Within HISS, Ga₅In₃Se₅S₃ in P3m1 (at 3 GPa) is found to have a computed energy gap of 1.80 eV.
CsH₂I in Pmmn (ε_biax = +0.8% in the (001) plane) was studied in PBEsol (remark: without LO-TO splitting), where its maximum zone-center phonon frequency (no LO-TO splitting) equals 4070 cm^-1.
Within HSE06, SrN3I in P21/m is found to have a computed energy gap of 4.11 eV.
B20 CrSi was studied in HSE06, where its volume per atom equals 11.7 Å3/atom. In experiments on CrSi (P213), the volume is 12.33 Å³/atom (diffraction).
In₃PTe₂ in I4/mmm was studied in r²SCAN (remark: doubtful: it relaxed to a cell whose proportions differ from the given one's by over 8%), where its E_f equals -0.27 eV per atom.
Within r²SCAN, monoclinic HfO₂ in P2₁/c (ε_biax = -1% in the (010) plane) is found to have a longest center-to-vertex distance in the Hf coordination polyhedron of 2.215 Å and an out-of-plane strain ε⊥ for the (010) orientation of 0.772 %.
Within PBEsol, ZnMgCd₄Se₅Te in Cm (ε_biax = -3% in the (001) plane) is found to have a computed min. direct gap of 0.561 eV.
HgZn₂STe₂ in Imm2 was studied in evGW0@r²SCAN, where its computed energy gap equals 1.26 eV.
Within r²SCAN+D3(BJ)-ATM, AlInBP₃ in Cm is found to have a computed energy gap of 0.87 eV.
Within r²SCAN, Ni7Hg in Fm-3m is found to have a net spin moment of 0.55 μ_B/atom.
Within HSE06+D3, NaH₂I in P2₁/m (remark: without LO-TO splitting) is found to have a maximum zone-center phonon frequency (no LO-TO splitting) of 4344 cm^-1.
AlGa₄Ir₄B in C2/m was studied in PET-OMAD-S (machine-learned potential), where its GH equals 61.81 GPa, its E_VRH equals 166.1 GPa, its VRH Poisson's ratio equals 0.343, its speed of sound (longitudinal, polycrystalline) equals 4.547 km s⁻¹, its speed of sound (shear waves, polycrystal) equals 2.221 km s⁻¹ and its θD from elastic constants equals 305.4 K.
Within PBEsol, AlGaBNAs₂ in Cm is found to have an E_f of -0.15 eV per atom.
Al₆Ni₂FeMn₃ in Cmmm was studied in PBEsol, where its net spin moment equals 0.47 μ_B/atom.
Mg₂BC₂ in I4/mmm was studied in PBEsol, where its volume per atom equals 11.4 Å3/atom.
SiH in R-3m was studied in rev-vdW-DF2, where its volume per atom equals 16.0 Å3/atom. When SiH (P-3m1) is measured, the volume is 17.15 Å³/atom (diffraction).